compound & space group & system & experiment & functional & remark & result \\
\hline
bcc Cs & - & uniaxial [001] strain of -2.4%, laterally clamped & - & DFT (r2SCAN) & - & mean distance to the nearest neighbour 5.386 Å; shortest distance from Cs to its first shell of neighbours 5.386 Å; longest distance from Cs to its first shell of neighbours 5.386 Å \\
ordered AlP0.75As0.25 & Amm2, orthorhombic & - & - & DFT (PBE) & - & volume 21.5 Å³ per atom \\
ordered GeS0.5Se0.5 & Amm2, orthorhombic & P = 1 GPa & GeS0.5Se0.5 (alloy, Pnma) at ambient pressure: smallest direct gap 1.38 eV (polarised absorption and photoreflectance) & PBE0@PBE & - & calculated smallest direct gap 1.810 eV \\
Pb2SnSe2Te & I4/mmm, tetragonal & - & - & DFT (LDA) & - & formation energy -0.43 eV per atom \\
Nb2VN3 & Immm, orthorhombic & P = 4.5 GPa & - & DFT (r2SCAN) & doubtful & volume 10.1 Å³ per atom \\
GaAl2As3 & I-4m2 & - & - & PBEsol+D3(BJ) & - & lowest optical phonon at the zone centre (negative if imaginary) 74.62 cm⁻¹ \\
Pt6GeSi2 & P-6, hexagonal & uniaxial strain ∥ [0001]: -1% & - & DFT (r2SCAN) & - & lattice constant a 6.559 Å; lattice constant c 3.581 Å; density 16.17 g/cm³; mean distance to the nearest neighbour 2.464 Å; shortest distance from Ge to its first shell of neighbours 2.418 Å; longest distance from Ge to its first shell of neighbours 2.418 Å \\
Co2HfSi2 & I4/mmm & +2.4% uniaxial strain along [001] & - & DFT (PBEsol) & - & volume 13.1 Å³ per atom \\
MgSn3O4 & P4mm & - & - & DFT (LDA) & - & hole mass (harmonic mean over directions) 1.059 m_e \\
chalcopyrite CuBS2 & - & -0.5% equibiaxial strain in (001) & - & DFT (PBEsol) & doubtful & strain normal to the (001) plane 0.540 % \\
GeSi2O6 & C222, orthorhombic & uniaxial strain ∥ [100]: +1% & - & rigid-ion Morse (force field) & - & energy relative to the unstrained cell 0.550 meV/atom; uniaxial stress, positive in tension 1.188 GPa \\
W3Mo5N8 & Cm & +2% biaxial strain in the (001) plane & - & PET-OMat-S (machine-learned potential) & - & volume 10.4 Å³ per atom \\
PbSi3C3Sn & P3m1 & - & - & SevenNet-l3i5 (machine-learned potential) & doubtful: it relaxed to a cell whose proportions differ from the given one's by over 8% & elastic constant C44 23.00 GPa \\
InS & Pnma & - & - & SCAN & - & density of states within about 0.2 eV of the Fermi level 0.195 states/eV per atom \\
KMg2Ga & F-43m, cubic & - & - & rVV10 & - & volume 26.6 Å³ per atom \\
Hf3NbFe8 & P3m1 & +0.8% uniaxial strain along [0001] & - & DFT (PBE) & - & density of states within about 0.4 eV of the Fermi level 1.024 states/eV per atom; spin polarisation near the Fermi level -8.03 %; largest spin moment on one atom 1.777 μB; energy relative to the unstrained cell 0.643 meV/atom; uniaxial stress, positive in tension 1.889 GPa \\
ordered PbHf0.5Ti0.5O3 & I4/m, tetragonal & - & - & SevenNet-l3i5 (machine-learned potential) & - & formation energy -2.42 eV per atom \\
ordered Zr0.5Hf0.5S2 & P-4m2, tetragonal & - & - & DFT (PBE) & - & lowest optical phonon at the zone centre (negative if imaginary) -69.66 cm⁻¹ \\
CdCuZnTe3 & Imm2, orthorhombic & uniaxial [010] strain of +1%, laterally clamped & - & DFT (PBEsol) & - & mean distance to the nearest neighbour 2.615 Å; shortest distance from Cd to its first shell of neighbours 2.792 Å; longest distance from Cd to its first shell of neighbours 2.800 Å \\
InB5N3As3 & Cm & - & - & rSCAN & doubtful: it includes the strain energy of another functional's geometry & formation energy -0.23 eV per atom \\
WN & P63mc, hexagonal & - & WN (phase not stated): formation enthalpy -24 kJ/mol & revPBE & doubtful: it includes the strain energy of another functional's geometry & formation energy 0.05 eV per atom \\
HfSnS4 & - & freestanding sheet & - & HSE03 & - & ionization energy 7.15 eV \\
ordered ZnS0.5Se0.5 & P3m1, trigonal & uniaxial strain ∥ [0001]: +1% & - & PW91 & - & electron effective mass 0.13 electron masses \\
ordered HfSe0.25S1.75 & - & freestanding sheet & - & DFT (r2SCAN) & - & electron affinity 5.13 eV \\